Task: estimate the optB88-vdW result for ZrCl4 (space group P2/c) (-1% uniaxial strain along [100]).
Answer: CBM effective mass 2.59 m0

Q: What does r2SCAN give for a sheet of NbW3S8 (+2.4% uniaxial strain along a shortest lattice vector, other dimensions held)?
A: The E_vac − EF is 5.92 eV.

Task: estimate the LDA result for Co2B (space group I4/mcm) (+1% biaxial strain in the (001) plane).
Answer: average DOS within approximately ±0.2 eV of the Fermi level 1.150 states/eV per atom, spin polarization ratio near the Fermi energy -45.61 %, largest local spin magnetic moment μ_spin 0.699 Bohr magnetons, E(ε) − E(0) 2.690 meV atom⁻¹ and mean in-plane normal stress in the tension-positive convention 5.203 GPa
Measurements on unstrained Co2B (I4/mcm) find an ordered moment of 0.764 μB (for Co, saturation magnetization).

Q: What does PW91 give for W₄Ta₃ (space group C2/m)?
A: The theoretical bandgap energy is 0.00 eV.

Task: estimate the EAM (force field) result for Fe2PtNi5 (space group Pmmm) (-3.6% biaxial strain in the (100) plane, other dimensions held).
Answer: E(ε) − E(0) 37.88 meV atom⁻¹ and mean in-plane normal stress in the tension-positive convention -16.34 GPa

Q: What does AM05 give for Pb2FeTaO6 (space group P4/mmm) (remark: not the ground state; doubtful: it includes the strain energy of another functional's geometry)?
A: The E_f is -1.72 eV per atom.

Task: estimate the PBEsol result for Be2BVO6 (space group R3).
Answer: crystallographic density Dx 3.342 g/cm³, ⟨dNN⟩ 1.508 angstrom, a 4.581 angstrom, cell parameter along the c axis 14.42 angstrom and ⟨d⟩ from the Be site to its 6 NNs 2.095 angstrom

Q: What does r2SCAN give for an ultrathin sheet of CaMg₂Br₆?
A: The theoretical min. direct gap is 5.351 eV.